With DFT (PBE), we obtain for BiTaO₄ (Cmc2₁) a longest O–neighbour distance in the first coordination sphere of 2.401 angstrom. With DFT (PBEsol), we obtain for HfCr4C5 (R-3m) a net magnetic moment μ of 0.44 μB per atom. Calculations on L10 CuNi (+3% [100] uniaxial strain) with DFT (PBEsol) (remark: doubtful) yield a mean density of states in a window of roughly ±0.2 eV centred on EF of 1.194 states/eV per atom. With DFT-LDA, we obtain for Ga₄AlP₂Sb₃ (R3m) (using the Ga₄AlP₂As₃ cell parameters) a calculated band gap of 0.00 eV. Calculations on MnRhSb₆ (C2/m) with DFT (PBEsol) yield a formation energy of -0.19 eV per atom. With DFT (PBEsol), we obtain for CoPtSi₂ (Pmc2₁) a V/N of 13.1 Å3/atom. With DFT (PBE), we obtain for ZnS (P3m1) ((0001) plane strained biaxially by -2.4%) a V/N of 19.5 Å3/atom. Experimentally, unstrained ZnS (4-layer polytype, P63mc) has a volume of 19.81 Å³/atom (diffraction). With DFT (PBE), we obtain for InTaO₄ (Cmmm) an electron band mass of 0.59 m_0. Calculations on ZnSnSb₂ (I-42d) with BLYP+D3 (remark: doubtful: the differences between the cells may be largely numerical noise or rounding; without LO-TO splitting) yield a highest optical phonon frequency at Γ of 192 cm⁻¹. With PBE+D3(BJ), we obtain for MgSiO₃ (R32) (remark: doubtful) an orientationally averaged effective hole mass (harmonic average) of 2.674 m_0. With PET-MAD-S 1.6 (machine-learned potential), we obtain for CoNiSi4 (R-3m) (-1.6% uniaxial strain along [0001]) a total energy per atom referenced to zero strain of 2.781 meV per atom and a σ (uniaxial, tension positive) of -4.419 GPa. Calculations on Fe₇Ge₄ (P-6m2) ((11-20) plane strained biaxially by +1%) with DFT (PBE) yield a net magnetic moment μ of 1.19 μB per atom. Calculations on BaSrTiPbO₆ (Pmm2) ((001) plane strained biaxially by +1.6%) with r2SCAN meta-GGA yield a V/N of 14.3 Å3/atom. With PET-MAD-S 1.6 (machine-learned potential), we obtain for ordered Hg₀.₅Zn₀.₅Se (P3m1) a formation energy of -0.53 eV per atom. Calculations on Fe₂NF (P-4m2) (under 5 GPa pressure) with SCAN yield a mean density of states in a window of roughly ±0.2 eV centred on EF of 0.580 states/eV per atom, a Fermi velocity averaged over the Fermi surface of 1.993 10⁵ m/s, a spin polarization near EF of -63.02 % and a maximum local spin moment of 2.076 Bohr magnetons. Calculations on HgF2 (Fm-3m) (at 10 GPa) with DFT (PBEsol) (remark: doubtful) yield an ε∞ (isotropic average) of 3.816. With DFT-LDA, we obtain for zincblende InBi a G_VRH of 15.79 GPa, a Hill Young's modulus EH of 41.86 GPa, a total energy with respect to the P4/nmm structure of 39.85 meV per atom, a Hill-averaged Poisson ratio of 0.326, a speed of sound (longitudinal, polycrystalline) of 2.907 km/s and a polycrystalline transverse sound velocity of 1.478 km/s. With SCAN, we obtain for TaNb2C3 (Immm) a calculated band gap of 0.00 eV. With PBE0@PBE, we obtain for a 2D sheet of GaS (using the GaSe cell parameters) a calculated min. direct gap of 3.284 eV. With WC, we obtain for ordered Hf₀.₅Zr₀.₅Si (P2₁/m) ((001) plane strained biaxially by -0.5%) a calculated band gap of 0.00 eV. With PBE+U, we obtain for Mn3Sn2O9 (Cc) a V/N of 13.7 Å3/atom. With HSE06 hybrid DFT, we obtain for CdNiFe4O8 (R3m) (on the lattice of MgNiFe4O8) (remark: doubtful) a maximum local spin moment of 4.227 Bohr magnetons. With rev-vdW-DF2, we obtain for TaMoSe4 (P-6m2) a mean density of states in a window of roughly ±0.2 eV centred on EF of 0.431 states/eV per atom. Calculations on MnFe₂PdNi₁₂ (R-3m) with DFT (PBEsol) yield a net magnetic moment μ of 1.00 μB per atom. Calculations on ScInAlN₃ (C2/m) with PET-OMAD-S (machine-learned potential) yield a B0 of 197 GPa. With MACE-MPA-0 (machine-learned potential), we obtain for VSnS₄ (Imma) (remark: without LO-TO splitting) a highest optical phonon frequency at Γ of 309 cm⁻¹. Calculations on In3GaAl2N6 (P3m1) with HSE06@PBE yield a calculated min. direct gap of 1.316 eV. Calculations on ordered SnSe₀.₄Te₀.₆ (R-3m) (-1.2% [0001] uniaxial strain) with DFT (PBEsol) yield a total energy per atom referenced to zero strain of 0.591 meV per atom and a σ (uniaxial, tension positive) of -0.534 GPa. With r2SCAN meta-GGA, we obtain for Ta₂O₅ (Cmmm) (+1.6% [100] uniaxial strain) an orientationally averaged effective hole mass (harmonic average) of 2.143 m_0, a total energy per atom referenced to zero strain of 2.952 meV per atom and a σ (uniaxial, tension positive) of 4.399 GPa. With SCAN, we obtain for Ca₂Mg₄AsBi₃ (Cm) (+2.4% strain along the [001] axis, no transverse cell relaxation) an orientationally averaged effective hole mass (harmonic average) of 0.114 m_0. With MACE-MPA-0 (machine-learned potential), we obtain for ordered Ge₀.₂₅Si₀.₇₅ (Pm) a V/N of 21.1 Å3/atom. Calculations on InAl₂B₂N₅ (R3m) with r2SCANh yield a calculated band gap of 2.01 eV.